DFT results

According to PBEsol+DMFT, NiGe$_2$SeTe$_2$ (space group I4/mmm) (in the unit cell of SnGe$_2$SeTe$_2$) has a computed bandgap energy of 0.00 eV.

At the HSE06 level, Sr$_2$Sc$_2$O$_5$ (space group P4/mmm) shows a computed bandgap energy of 3.50 eV.

According to GGA-PBEsol, ScB12 (space group Fm-3m) (at 6 GPa) has a computed bandgap energy of 0.00 eV. In experiments on ScB12 (phase not stated) at ambient pressure, the band gap is 0 eV (a metal, no gap).

At the GLLB-SC level, ordered SnSe$_{0.25}$S$_{0.75}$ (space group Pm) shows a computed bandgap energy of 0.86 eV. Experiment gives SnSe0.25S0.75 (alloy, orthorhombic, Pnma) a smallest direct gap of 1.2 eV (film, UV-Vis transmission).

According to r²SCAN, MgVN$_2$ (space group R$\bar{3}$m) (antiferromagnetic order between adjacent (0001) planes) has a computed bandgap energy of 0.00 eV.

At the HSE03 level, BaMg$_2$P$_2$O$_8$ (space group P$\bar{3}$) (under biaxial strain of -2% in the (0001) plane) shows a computed bandgap energy of 6.49 eV.

At the LDA level, Cu$_2$CdIn$_2$Se$_5$ (space group Cm) (under biaxial strain of +0.8% in the (001) plane) shows a computed bandgap energy of 0.00 eV.

According to r2SCAN0, C7H4BrNS (space group P21) has a computed bandgap energy of 4.31 eV.

According to DD-RSH-CAM, RbBrI$_6$ (space group R$\bar{3}$m) (in the unit cell of KBrI$_6$) has a computed bandgap energy of 2.29 eV.

According to HSE06, BeSnGe$_2$P$_4$ (space group I$\bar{4}$) has a computed bandgap energy of 0.00 eV.

At the HSE06 level, titanium aluminium carbide 312 (Ti$_3$AlC$_2$) (space group P6$_3$/mmc) (under biaxial strain of -1% in the (11$\bar{2}$0) plane) shows a computed bandgap energy of 0.00 eV. As measured, unstrained Ti3AlC2 (MAX phase, P63/mmc) has a band gap of 0 eV (a metal, no gap).

At the HSE06 level, AgCuAl2S4 (space group I-42m) (at 20 GPa) shows a computed bandgap energy of 2.86 eV.